Calculated properties

- W6Mo (I4/mmm), (001) surface, 11.0 Å film: HSE06 (remark: doubtful: it includes the strain energy of another functional's geometry) surface energy per unit area 4.64 J/m^2
- MoSn5 (I4/mcm), neutral Mo vacancy, 24-atom cell, Mo-rich: HSE06 (remark: doubtful: it includes the strain energy of another functional's geometry) defect formation energy 1.57 eV
- fcc Co: PBEsol density of states N(E) averaged over approximately E<sub>F</sub> ± 0.4 eV 1.146 states/eV per atom, spin polarisation near the Fermi level -61.00 %, largest atomic spin magnetic moment 1.612 Bohr magnetons; vs experimental value: Co (cubic close-packed (fcc), nanocrystalline, Fm-3m): ordered moment 1.8 μB (film, 21.6 nm, for Co, 300 K, SQUID magnetometry)
- Co<sub>3</sub>NiO<sub>8</sub> (No. 166), sheet, 1 layer: r2SCAN magnetic moment per atom 0.25 Bohr magnetons per atom